Simulation summary

Formula	Symmetry	Case	Method	Remark	Ionization potential (IP) [eV]	expt.
CaAl2Ge2	P-3m1, No. 164	(11-20) face, 8.4 Å film	DFT-PBE	-	3.85	-
rutile HfO2	-	(001) face, 11.2 Å film	DFT-PBEsol	-	5.49	-
SnPtS3Se	Pm, No. 6	free-standing 2D crystal, 1 layer	DFT (LDA)	doubtful	6.32	-
SrCaSTe	R3m, No. 160	(11-20) face, 8.8 Å film	PW91	-	4.08	-
GaP	-	(110) face, 7.8 Å film	DFT-r2SCAN	-	5.66	ionisation energy 6.01 eV ((110) face)
AlN	-	(11-20) face, 9.4 Å film	AM05	-	5.90	AlN (P63mc): ionisation energy 9.5 eV (air-exposed epitaxial film, unchanged after sputter and anneal, synchrotron ARUPS)
InAl4P3As2	Cm, No. 8	(010) face, 4.0 Å film	DFT-HSE06	-	6.19	-
Al2PAs	R3m, No. 160	(11-20) face, 7.9 Å film	DFT (LDA)	-	5.72	-
PbGeCSi	P3m1	(11-20) surface, 3.8 Å film	DFT-PBEsol	-	4.76	-
SnSi2	I-4m2, No. 119	(100) face, 6.2 Å film, hydrogen-capped	HSE06@PBE	-	4.97	-
2H-AlP	-	(11-20) face, 11.7 Å film	HSE06@PBE	-	6.23	-
rock-salt PbSe	-	(001) face, 18.3 Å film	HSE06@PBE	-	4.62	-
HfTiO4	P21, No. 4	(100) face, 9.9 Å film	DFT-HSE06	-	8.31	-
Pt4SeS7	P3m1, No. 156	free-standing 2D crystal, 2 layers	DFT-PBE	doubtful	5.80	-
ScInAl2N4	P3m1, No. 156	(11-20) face, 5.0 Å film	DFT-r2SCAN	-	4.88	-
GaAlP2	P3m1, No. 156	(11-20) face, 7.8 Å film	revPBE+D3(BJ)	-	5.66	-
CsTlClI	P4mm, No. 99	(110) face, 17.1 Å film	DFT-r2SCAN	-	5.05	-
3C-SiC	-	(110) face, 12.3 Å film, hydrogen-capped	DFT-r2SCAN	-	5.25	-
SiSSe	P3m1, No. 156	free-standing 2D crystal, 3 layers	r2SCAN+D3(BJ)	doubtful	6.27	-
YSc2In2N5	Imm2, No. 44	(010) face, 9.2 Å film	PW91	-	3.95	-
rutile SnO2	P42/mnm	(100) surface, 4.8 Å film	PBE+D3(BJ)	-	7.78	SnO2 (P42/mnm): ionisation energy 7.9 eV (valence band maximum relative to vacuum)
K2PtC2	P-3m1, No. 164	(11-20) face, 7.8 Å film	HSE06@PBE	-	3.36	-
GeSi3	P3m1, No. 156	(11-20) face, 3.9 Å film, hydrogen-capped	PBE0@PBE	-	6.36	-
orthorhombic MgSiN2	Pna21	(100) surface, 5.3 Å film	DFT-PBEsol	-	4.89	-